Simulation summary

Measurements on unstrained Sn (I41/amd) find a volume of 27.05 Å³/atom (diffraction). According to GFN1-xTB (tight binding), white tin (Sn) (biaxially strained by +2.4% in the (001) plane) has a cell volume per atom of 23 A^3/atom.
According to r2SCAN meta-GGA, rhombohedral SnPbSe<sub>2</sub> (R-3m) has a cell volume per atom of 28 A^3/atom.
Experimentally, NiTe (P63/mmc) has a volume of 18.15 Å³/atom (diffraction). According to DFT (PBEsol), NiAs-type NiTe (P63/mmc) has a cell volume per atom of 18 A^3/atom.
Experiment gives Ge (Fd-3m) a volume of 22.64 Å³/atom (298 K, diffraction). According to GFN1-xTB (tight binding), diamond-cubic Ge (Fd-3m) has a cell volume per atom of 24 A^3/atom.